Calculated properties

With PBE+D3, we obtain for transjordanite (dinickel phosphide) a volume of 11 Å³ per atom. In experiments on it, the volume is 11.17 Å³/atom (diffraction).

With r2SCAN+D4, we obtain for Mg10Si3O14(OH)4 (space group Pnn2) a volume of 9 Å³ per atom. Measurements on Mg10Si3O14(OH)4 (Pnn2) find a volume of 8.94 Å³/atom (diffraction).

With r2SCAN+D3, we obtain for CsCl-type TmZn a volume of 21 Å³ per atom. In experiments on it, the volume is 21.70 Å³/atom (diffraction).

With rev-vdW-DF2, we obtain for fluorite-type mercury difluoride a volume of 15 Å³ per atom. When it is measured, the volume is 14.17 Å³/atom (diffraction).

Calculations on santarosaite (copper(II) metaborate) with HSEsol yield a volume of 9 Å³ per atom. Experimentally, it has a volume of 8.90 Å³/atom (diffraction).

With vdW-DF3-opt2, we obtain for Hf$_3$Ge$_2$ (space group P4/mbm) a volume of 19 Å³ per atom.

Calculations on Hg$_3$AsS$_4$Br (space group P6$_3$mc) with rev-vdW-DF2 yield a volume of 25 Å³ per atom.

With r2SCAN+D4, we obtain for cerussite (PbCO3) (space group Pnma) a volume of 13 Å³ per atom. Measurements on PbCO3 (Pnma) find a volume of 13.54 Å³/atom (diffraction).

Calculations on marcasite ruthenium diphosphide with r2SCAN0 yield a volume of 14 Å³ per atom. In the lab, it shows a volume of 14.42 Å³/atom (diffraction).

With optB88-vdW, we obtain for tetragonal Mn2B (space group I4/mcm) a volume of 9 Å³ per atom. As measured, it has a volume of 9.29 Å³/atom (diffraction).

With DFT (LDA), we obtain for alpha-GeSe (space group Pnma) a volume of 21 Å³ per atom. Measurements on it find a volume of 22.91 Å³/atom (diffraction).

With r2SCAN+D4, we obtain for SrFe12O19 (space group P63/mmc) a volume of 11 Å³ per atom. Experimentally, it has a volume of 10.81 Å³/atom (293 K, diffraction).

Calculations on gamma-CuTi-type ZrAg with PET-MAD (a learned potential that was trained on r2SCAN), at its own relaxed structure and not DFT's yield a volume of 20 Å³ per atom. Experimentally, ZrAg (P4/nmm) has a volume of 19.85 Å³/atom (diffraction).

Calculations on chromium carbonyl (CrC$_6$O$_6$) (space group Pnma) with DFT-PBE yield a volume of 20 Å³ per atom. Experimentally, it has a volume of 14.88 Å³/atom (11 K, diffraction).

With DFT-HSE06, we obtain for plumbous oxide (PbO) (space group P4/nmm) a volume of 22 Å³ per atom. In the lab, it shows a volume of 19.84 Å³/atom (diffraction).

Calculations on AsSeI (space group P21/c) with DFT-r2SCAN yield a volume of 33 Å³ per atom. In the lab, it shows a volume of 30.09 Å³/atom (diffraction).